DFT results

1. defect chalcopyrite Al2HgSe4: DFT-r2SCAN cell volume per atom 26.1 Å^3/atom; vs experiment: volume 24.99 Å³/atom (diffraction)